DFT results

SCAN gives Mg2CuScS4 (space group I-42m) a calculated min. direct gap of 2.382 eV.
HSE06 gives Zr2La2O7 (space group Fd-3m, no. 227) (+2% biaxial strain in the (001) plane) a calculated min. direct gap of 5.507 eV, a hole conductivity effective mass (directional harmonic mean) of 0.799 m₀, an energy difference ΔE with respect to the unstrained lattice of 10.75 meV atom⁻¹ and an avg. in-plane stress (+ = tension) of 5.920 GPa.
LDA predicts that C8H7BrO2 (space group P-1, no. 2) (+1% biaxial strain in the (001) plane) has a calculated min. direct gap of 2.330 eV.
HSE06+D3 predicts that ordered In0.125Ga0.875Te0.25Se0.75 (space group P3m1, no. 156) (+2.4% biaxial strain in the (0001) plane) (remark: doubtful: the cell may not be fully relaxed) has a calculated min. direct gap of 0.789 eV, an energy difference ΔE with respect to the unstrained lattice of 9.528 meV atom⁻¹ and an avg. in-plane stress (+ = tension) of 2.293 GPa.
HSE06 gives monoclinic CaGe2O5 (at 12 GPa) a calculated min. direct gap of 5.348 eV and a median of the energy distribution of optical transitions of 12.74 eV.
DD-RSH-CAM gives HgBrI (space group Cmc21, no. 36) (at 2 GPa) a calculated min. direct gap of 3.312 eV and a median of the energy distribution of optical transitions of 7.095 eV. Measurements on HgBrI (alloy, Cmc21) at ambient pressure find a band gap of 2.7 eV (approximate absorption edge from UV-vis diffuse reflectance).
PBEsol predicts that AlH3 (space group R-3c) (at 10 GPa) has a calculated min. direct gap of 3.258 eV. Experiment gives AlH3 (R-3c) at ambient pressure an optical gap of 3.72 eV (powder, UV-vis diffuse reflectance absorption edge).
HSE12s predicts that ScCsS2 (space group P63/mmc, no. 194) (on the lattice of CsTmS2) has a calculated min. direct gap of 3.586 eV.
r2SCANh gives SnMgPSb (space group I212121, no. 24) a calculated min. direct gap of 1.246 eV.
PBEsol+D3(BJ) predicts that tetragonal SiS2 (space group I-42d, no. 122) (+3.6% shear strain between [110] and [001]) has a calculated min. direct gap of 2.535 eV.
N12-SX gives SbGa3Se6 (space group P21/m) a calculated min. direct gap of 1.533 eV.
GLLB-SC predicts that B3 MgTe (at 4.5 GPa) has a calculated min. direct gap of 5.027 eV. Experiment gives MgTe (zincblende, F-43m) at ambient pressure a band gap of 3.4 eV (direct, low temperature).
GW (G0W0 from r2SCAN) gives Sn3Pb5O8 (space group Cm) a calculated min. direct gap of 2.445 eV.
M08-SO predicts that ordered Ga0.5Al0.5P0.5As0.5 (space group Pmm2, no. 25) (at 6 GPa) has a calculated min. direct gap of 3.885 eV.
GLLB-SC gives Sr4Li3AgTe4F4 (space group I-42m) (-3% uniaxial strain along [110], other dimensions held) a calculated min. direct gap of 3.875 eV.
HSE06 predicts that Cu3YLa2O6 (space group C2/m, no. 12) has a calculated min. direct gap of 3.973 eV.
GW (G0W0 from r2SCAN) predicts that ZnSe (space group P63mc, no. 186) (started as P63mc (form 1)) has a calculated min. direct gap of 2.556 eV. Measurements on ZnSe (F-43m) find a band gap of 2.69 eV.
HLE17 predicts that NiSrSO6 (space group P312, no. 149) (+0.5% biaxial strain in the (0001) plane) has a calculated min. direct gap of 1.417 eV.
LDA predicts that GeO2 (space group I41/amd, no. 141) has a calculated min. direct gap of 2.807 eV. Experiment gives GeO2 (rutile, P42/mnm) a band gap of 4.68 eV (10 K, optical absorption).
HSE06+D3(BJ) predicts that PtHfS4 (space group C2/m, no. 12) has a calculated min. direct gap of 1.823 eV.
rVV10 gives C14H18Au2Cl4N2 (space group C2/m, no. 12) (+1.5% biaxial strain in the (001) plane) a calculated min. direct gap of 1.203 eV.
GW (G0W0 from HSE06) predicts that SnLa2SrO6 (space group R-3, no. 148) has a calculated min. direct gap of 6.380 eV.
r2SCAN predicts that C23H25NO4 (space group P-1, no. 2) (at 1 GPa) has a calculated min. direct gap of 2.043 eV.
HSE06 predicts that K2SF2Cl4 (space group I4/mmm) has a calculated min. direct gap of 3.135 eV and a hole conductivity effective mass (directional harmonic mean) of 1.606 m₀.
r2SCANh gives NbLi3S2Se2 (space group Cmm2, no. 35) (+1.6% biaxial strain in the (100) plane) a calculated min. direct gap of 3.719 eV.
HISS gives CuAuInAlTe4 (space group I-4) (+1.6% biaxial strain in the (110) plane) a calculated min. direct gap of 1.031 eV, an energy difference ΔE with respect to the unstrained lattice of 4.673 meV atom⁻¹ and an avg. in-plane stress (+ = tension) of 1.547 GPa.
rSCAN predicts that PbHfO3 (space group P4mm) has a calculated min. direct gap of 3.035 eV. As measured, PbHfO3 (perovskite, Pbam) has a band gap of 3.4 eV (optical measurement).
TPSS predicts that B2Al5P7 (space group R3m, no. 160) (at 4 GPa) has a calculated min. direct gap of 1.420 eV.
HSE06 gives ordered Cd0.625Hg0.375S (space group P3m1, no. 156) (+1.6% biaxial strain in the (11-20) plane) a calculated min. direct gap of 1.133 eV.
r2SCAN predicts that TiAl2O5 (space group Pnnm, no. 58) has a calculated min. direct gap of 4.210 eV.
LDA predicts that Cd6K3Rb3AsP5 (space group P31m, no. 157) (remark: doubtful: the gap is so narrow that the bands may be crossed or inverted) has a calculated min. direct gap of 0.042 eV.
HSE06 gives AgBGeO4 (space group I-4) a calculated min. direct gap of 4.205 eV and a median of the energy distribution of optical transitions of 12.71 eV.